First-principles data

1. zinc telluride (ZnTe) [P-3m1, No. 164]: r²SCAN+D3(BJ) mean atomic volume 28 Å3/atom; vs experiment: ZnTe (F-43m): volume 28.08 Å³/atom (diffraction)
2. GeTiO4 [Cc], +1% biaxial strain in the (100) plane: evGW0@PBEsol (remark: doubtful: the step to a band edge, which was taken from another method's bands, may not hold here) theoretical energy gap 7.2 eV
3. MgSnTe2 [R-3m, No. 166], at 2 GPa: r²SCAN lattice parameter a 4.305 angstrom, c-axis lattice parameter 42.38 angstrom, density ρ 5.833 g/cm^3, mean nearest-neighbor separation 3.022 angstrom, minimum first-shell distance around Te 2.963 angstrom, longest Te–X distance (X = first-shell neighbor) 3.141 angstrom
4. MgZnO2 [Pmmn, No. 59]: optB88-vdW mean atomic volume 10 Å3/atom
5. TiFe3Al2 [P4/mmm, No. 123]: PET-OMat-S (machine-learned potential) mean atomic volume 12 Å3/atom
6. CaAgIn2 [Cmcm, No. 63]: PBEsol bulk modulus B0 57 GPa
7. Sr2Au2GeSi [P4mm, No. 99]: HSE06 DOS near EF (about ±0.2 eV) 0.465 states/eV per atom
8. Mg2GeTe4 [I-42m, No. 121]: HSE06 theoretical energy gap 1.8 eV
9. FrLiHgS2 [I-4m2, No. 119]: PBEsol (remark: without LO-TO splitting) highest Γ-point phonon frequency 300 cm-1
10. ScTiIn [Cmcm, No. 63]: PBEsol DOS near EF (about ±0.4 eV) 0.940 states/eV per atom, near-EF spin polarization 13.55 %, max. Γ phonon freq. (computed cell) 248.1 cm-1, maximum site-projected spin moment 1.220 μB
11. TaW3 [Immm, No. 71], +1% biaxial strain in the (001) plane: PET-OMAD-S (machine-learned potential) (remark: without LO-TO splitting) highest Γ-point phonon frequency 206 cm-1
12. MgZnSe2 [R-3m, No. 166], -1.2% biaxial strain in the (10-10) plane: PBEsol+U theoretical energy gap 0.4 eV
13. Ga2PSb [C2/m]: HSE06 formation energy from the elements 0.0 eV atom⁻¹
14. MgZn2O3 [I-4m2, No. 119], -2.25% biaxial strain in the (110) plane: PBEsol+D3 strain energy per atom 3.026 meV per atom, average in-plane stress (tensile positive) -1.843 GPa
15. Ba2CuO2Se [P4/mmm, No. 123]: PBEsol (remark: doubtful) DOS near EF (about ±0.4 eV) 0.387 states/eV per atom
16. In2AlGaTe4 [P1, No. 1]: HSE06 formation energy from the elements -0.4 eV atom⁻¹